[r2SCAN] HfTi₂C₃ in Immm, #71: atomic volume = 11.0 A^3/atom
[r²SCAN+rVV10] Hf₅Sn₄ in P6₃/mcm, #193: atomic volume = 21.3 A^3/atom
[r2SCAN] scandium chromite in R3c, #161: atomic volume = 10.5 A^3/atom
[r²SCAN+U] α-cobalt metavanadate: atomic volume = 11.2 A^3/atom; vs expt.: CoV2O6 (C2): volume = 11.12 Å³/atom (diffraction)
[r2SCAN] HfZn in Pm-3m, #221: atomic volume = 17.6 A^3/atom
[HSE06] hexagonal lanthana in P-3m1, #164: atomic volume = 16.3 A^3/atom; vs expt.: La2O3 (Ia-3): volume = 18.62 Å³/atom (diffraction)
[r²SCAN+rVV10] LiTb₂Bi₄ in P-4m2, #115: atomic volume = 27.6 A^3/atom
[r2SCAN] MoAl₃ in Immm, #71: atomic volume = 15.0 A^3/atom; vs expt.: MoAl3 (Cm): volume = 15.11 Å³/atom (diffraction)
[r2SCAN] chalcopyrite silver gallium telluride: atomic volume = 30.7 A^3/atom; vs expt.: volume = 29.51 Å³/atom (diffraction)
[r2SCAN] LiSc₂O₃ in Immm, #71: atomic volume = 10.3 A^3/atom
[r²SCAN+U+rVV10] Ni₂Mn₃O₈ in C2/m, #12: atomic volume = 9.8 A^3/atom
[r2SCAN] NaSrCu in Cmcm, #63: atomic volume = 32.2 A^3/atom